First-principles data

| crystal | space group | system | theory | remark | result | measured |
|---|---|---|---|---|---|---|
| KBF4 (potassium fluoroborate) | F-43m | - | DFT (r2SCAN) | - | ρ 2.26 g cm⁻³; formation energy ΔE_cp relative to the most competing phases 59 meV atom⁻¹; cohesive energy E_c 4.95 eV atom⁻¹ | KBF4 (Pnma): density 2.55 g/cm³ (298 K) |
| Ir2AlGe2 | P-3m1 | - | phonons alone in PBEsol, at 300 K | - | 300 K mean free path of conduction electrons 12.3 nm | - |
| Hg3Li | P6_3/mmc | - | r2SCAN+rVV10 | - | highest Drude plasma frequency along any direction 7.88 eV; range of the plasma energy ħω_p over all directions (highest minus lowest) 1.61 eV | - |
| Ca4O3 | R-3m | - | r2SCAN+rVV10 | - | enthalpy of formation -2.72 eV atom⁻¹ | - |
| Mg2Pt | I4/mcm | - | anisotropic Eliashberg theory in PBEsol | - | superconducting critical temperature T_c (anisotropic Migdal–Eliashberg) 0.0 K | - |
| MoP (molybdenum phosphide) | P-6m2 | - | r2SCAN, Reuss's bound at 300 K | - | r2SCAN Reuss-averaged bulk modulus at room temperature 219 GPa | bulk modulus 213 GPa (WC-type hexagonal, powder, 300 K, high-pressure synchrotron XRD) |
| BiRbS2 | R-3m | - | r2SCAN+rVV10 | without LO-TO splitting | ω_max(Γ) 257 cm^-1 | - |
| HNb2SnTa | Ama2 | - | DFT (r2SCAN) | - | net spin moment 0.00 μB/atom | - |
| K3BaBiTe | P-6m2 | - | r2SCAN+rVV10 | - | incompressibility 20 GPa | - |
| AgLuTe2 | P-4n2 | - | hybrid DFT (HSE06) | - | theoretical minimum direct band gap 0.94 eV | - |
| CrSCl (chromium sulfide chloride) | Pmmn | - | r2SCAN+rVV10 | - | electron density-of-states effective mass 2.71 m_e; m*_e along the lightest axis 0.19 m_e; m*_e along the heaviest axis 39.06 m_e; energy separation to the next conduction band at the CBM 0.10 eV; density of states effective mass of holes m_dh 0.78 m_e; m_h* along the lightest direction 0.42 m_e | - |
| Rb10Cu7Hg5Te20 | P-4m2 | - | DFT (r2SCAN) | - | ρ 5.88 g cm⁻³; formation energy ΔE_cp relative to the most competing phases 73 meV atom⁻¹; cohesive energy E_c 2.49 eV atom⁻¹; total DOS at the Fermi energy 0.17 per eV per atom | - |
| BiHgLi6 | R-3m | - | DFT (PBEsol) | - | enthalpy of formation -0.42 eV atom⁻¹ | - |
| MgWO4 (magnesium tungsten oxide) | C2/m | gap: G0W0 | the Bethe-Salpeter equation (on r2SCAN's bands, from G0W0's gap) | - | theoretical first bright exciton energy (based on the G0W0 gap) 5.52 eV | - |
| PdPtSr6 | R-3 | - | DFT (r2SCAN) | - | bandwidth of hyperbolic dispersion 0.00 eV; CIELAB chroma 15; L* value 82; a* 0.00; b* (yellowness/blueness) 15; lowest plasma energy ħω_p over all polarisations 2.07 eV | - |
| PdH (palladium hydride) | P4_2/mmc | - | PBEsol with the coupling to phonons | - | Sommerfeld coefficient 1.86 mJ/(mol K²) | - |